Computed values

crystal & space group & system & functional & volume per atom [A^3/atom] & experiment \\
\hline
NbAs & I41md & - & SevenNet-l3i5 (machine-learned potential) & 17.9 & volume = 17.39 Å³/atom (diffraction) \\
rock-salt ZrS & - & - & GGA-PBEsol & 17.3 & ZrS (P4/nmm): volume = 19.88 Å³/atom (diffraction) \\
Ga$_{2}$SiO$_{5}$ & Pnma & (010) in-plane biaxial strain of -3% & GGA-PBE & 11.3 & - \\
Al2TeSe & R3m & - & PET-OMAD-S+D3(BJ) (machine-learned potential) & 26.0 & - \\